Computed values

PET-OMat-S (machine-learned potential) run on Ag2ZnSiS4 [I-4] finished: atomic volume = 21.3 Å^3/atom
PBEsol run on BaAs2P [C2/m] finished: atomic volume = 25.9 Å^3/atom
r²SCAN+SOC run on Nb2TaGe6 [C222] finished: atomic volume = 16.1 Å^3/atom
PET-MAD-S 1.6 (machine-learned potential) run on zinc-blende beryllium sulfide [F-43m] finished: atomic volume = 14.4 Å^3/atom
r²SCAN+SOC run on LuLaNSeF [C2/m] finished: atomic volume = 20.4 Å^3/atom
PET-OMAD-S (machine-learned potential) run on Na2RbCs3As2 [P3m1] finished: atomic volume = 37.7 Å^3/atom
LDA run on Al2RuTi [F-43m] finished: atomic volume = 13.8 Å^3/atom
rev-vdW-DF2 run on GeH4 [I-43m] (remark: doubtful: two programs disagree under rev-vdW-DF2) finished: atomic volume = 14.9 Å^3/atom
MS0 run on Mo3Ta [Fm-3m] finished: atomic volume = 16.0 Å^3/atom
PBE0+SOC run on lithium indium telluride [P-3m1], at 2 gigapascals finished: atomic volume = 25.6 Å^3/atom
PET-OMat-S (machine-learned potential) run on platinum monoboride [Cmcm] finished: atomic volume = 11.0 Å^3/atom [expt.: PtB (P63/mmc): volume = 9.91 Å³/atom (diffraction)]
r2SCAN run on ZnCaGe [P4/nmm] finished: atomic volume = 21.0 Å^3/atom
LDA run on PbB2S3F2 [P31m] finished: atomic volume = 15.6 Å^3/atom
r²SCAN+rVV10 run on PtNiCu2 [I4/mmm] finished: atomic volume = 12.1 Å^3/atom
PET-OMAD-S (machine-learned potential) run on HfTaNbSi6 [P2] finished: atomic volume = 14.8 Å^3/atom
PBEsol run on SnAl2Pd9 [P-3m1] finished: atomic volume = 14.8 Å^3/atom